DFT results

CoGa (P2_13) by DFT (PBEsol) -> cell volume per atom 11.9 Å³ per atom [experiment: CoGa (Pm-3m): volume 11.92 Å³/atom (diffraction)]
SrAg2Al3 (P6/mmm) by HSE06 hybrid DFT -> cell volume per atom 20.4 Å³ per atom
In4Ga3P3As4 (R3m) by DFT-LDA (remark: doubtful: it includes the strain energy of another functional's geometry) -> ΔEf -0.23 eV/atom
iridarsenite (iridium diarsenide) (P2_1/c) by DFT (PBEsol) -> calculated minimum vertical band gap 1.028 eV
TaNb3AsBi3 (Pmm2) by rev-vdW-DF2 -> density of states N(E) averaged over approximately EF ± 0.2 eV 0.294 states/eV per atom
SrCaMgAsSb (Cmc21) by vdW-DF3-opt2 -> cell volume per atom 28.9 Å³ per atom
WMn2Pt (P4/mmm) by optB88-vdW -> cell volume per atom 13.4 Å³ per atom
YSi2 (P6/mmm), +1.2% uniaxial strain along [1-100] by DFT-LDA (remark: doubtful) -> energy relative to the unstrained structure -1.467 meV per atom
GaAlAs2 (R3m) by HSE12s (remark: without LO-TO splitting) -> highest-frequency Γ mode without LO–TO splitting 384 1/cm
Au2AgIn (I4/mmm) by DFT (PBEsol) -> lattice constant a 4.188 angstrom, c-axis length 8.133 angstrom, volumetric mass density 14.36 g/cm^3, mean nearest-neighbour (NN) spacing 2.919 angstrom
PtCoNi2Si2 (P4mm), on the lattice of PtPdNi2Si2 by DFT (PBEsol) (remark: without LO-TO splitting) -> highest-frequency Γ mode without LO–TO splitting 441 1/cm
IrIn2 (P-62m) by SG4 -> calculated band gap 0.00 eV